formula, space group, case, functional, remark, result, measured
AlBN2, P-6m2, -, HSEsol, -, computed lowest direct band-gap energy E_dir 3.661 eV, -
K6MnTe4, P6_3mc, "AFM, alternating (0001) planes", HSEsol, -, computed lowest direct band-gap energy E_dir 2.511 eV; largest local spin magnetic moment μ_spin 4.429 μB, -
HLi, Fm-3m, "biaxial ε∥ = +2%, (001) plane", HSE06@PBE, -, computed lowest direct band-gap energy E_dir 3.946 eV, -
AgBiCr2O8, I-4, -, SCAN, -, computed lowest direct band-gap energy E_dir 1.446 eV, -
In2AlAs2Sb, Imm2, -, TASK, -, computed lowest direct band-gap energy E_dir 1.190 eV, -
high tridymite (O2Si), -, pressure: 4 GPa, HSE06@PBE, -, computed lowest direct band-gap energy E_dir 7.261 eV, "O2Si (P42/mnm) at ambient pressure: optical gap = 8.75 eV (single crystal, 290 K, optical absorption threshold)"
STe3Zn4, P-43m, "biaxial ε∥ = -0.8%, (001) plane", DFT (PBEsol), -, computed lowest direct band-gap energy E_dir 1.019 eV, -
Ga2S2Te, I41md, -2.4% biaxial strain in the (001) plane, DFT (PBEsol), -, computed lowest direct band-gap energy E_dir 1.907 eV, -
Al3N4Sc, Cm, -, DFT (PBEsol), -, computed lowest direct band-gap energy E_dir 3.660 eV, -
GeHf2O8Zr, P2/m, "biaxial ε∥ = -0.5%, (001) plane", r2SCAN meta-GGA, -, computed lowest direct band-gap energy E_dir 3.238 eV, -
AlN2Y, P3m1, -, DFT-LDA, -, computed lowest direct band-gap energy E_dir 2.370 eV, -
AlO3Y, R-3, pressure: 8 GPa, DFT (PBEsol), -, computed lowest direct band-gap energy E_dir 4.848 eV, -
wurtzite TeZn, P6_3mc, -, HSE06@PBE, -, computed lowest direct band-gap energy E_dir 2.226 eV, "TeZn (P63mc): band gap = 2.3 eV (nanostructure, micro-photoluminescence of single nanowires at room temperature)"
TiWSe5, Pmn21, at 2.5 GPa, RPBE, -, computed lowest direct band-gap energy E_dir 0.558 eV, -
cubic BaZrO3, Pm-3m, "at 8 GPa, started as R3m", HSE06@PBE, -, computed lowest direct band-gap energy E_dir 5.332 eV, "BaZrO3 (cubic perovskite, Pm-3m) at ambient pressure: smallest direct gap = 4.86 eV (UV-visible transmittance)"
RbLiTa2O6, R3, on the lattice of KLiTa2O6, DFT (PBE), -, computed lowest direct band-gap energy E_dir 2.864 eV, -
AlGa2InO6, R3, "biaxial ε∥ = -1.5%, (0001) plane", PBE0@PBE, -, computed lowest direct band-gap energy E_dir 4.989 eV, -
HfO6Zr2, P-3m1, pressure: 8 GPa, HSE06@PBE, -, computed lowest direct band-gap energy E_dir 5.648 eV, -
CdPbTe2, P3m1, -, HSE06@PBE, -, computed lowest direct band-gap energy E_dir 1.913 eV, -
cubic GeTe, Fm-3m, -, HSE06 hybrid DFT, -, computed lowest direct band-gap energy E_dir 0.485 eV, -
Hg2STe, Cm, -, B3LYP, -, computed lowest direct band-gap energy E_dir 0.576 eV, -
SnGe3S2Se2, Pm, +2.4% uniaxial strain along [010], GLLB-SC, -, computed lowest direct band-gap energy E_dir 1.622 eV, -
Ag2GaInO4, P-6m2, -, HSE03, -, computed lowest direct band-gap energy E_dir 2.233 eV, -
M-YTaO4, C2/c, -, DFT (PBE), -, computed lowest direct band-gap energy E_dir 4.286 eV, band gap = 5.0 eV (transmittance)
HfSnO4, P-4m2, -, GW (G0W0@LDA), -, computed lowest direct band-gap energy E_dir 3.227 eV, -
S5SeSn2Ti, P3m1, -, HSEsol, "doubtful: the step to a band edge, which was taken from another method's bands, may not hold here", computed lowest direct band-gap energy E_dir 0.907 eV, -
β-Ge3N4, P6_3/m, +2% strain applied along the [0001] axis, BLYP+D3, -, computed lowest direct band-gap energy E_dir 1.759 eV, -
GeO6Sr2Zr, Fm-3m, same cell size and shape as Sr2ZrSnO6, r2SCAN meta-GGA, -, computed lowest direct band-gap energy E_dir 3.941 eV, -
Cl2I2Ta, Immm, strained +2.25% in shear between [010] and [100], PBE0@PBE, -, computed lowest direct band-gap energy E_dir 2.637 eV, -
Ca3PSb, Pmm2, "-2.25% biaxial strain in the (010) plane, other dimensions held", HSE06@PBE, -, computed lowest direct band-gap energy E_dir 0.801 eV, -
CuLaOSe, P4/nmm, -, r2SCAN+D3(BJ), -, computed lowest direct band-gap energy E_dir 1.854 eV, band gap = 2.8 eV (ZrCuSiAs type)
Cd4S3Se, P3m1, -, HSE06 hybrid DFT, -, computed lowest direct band-gap energy E_dir 1.776 eV, -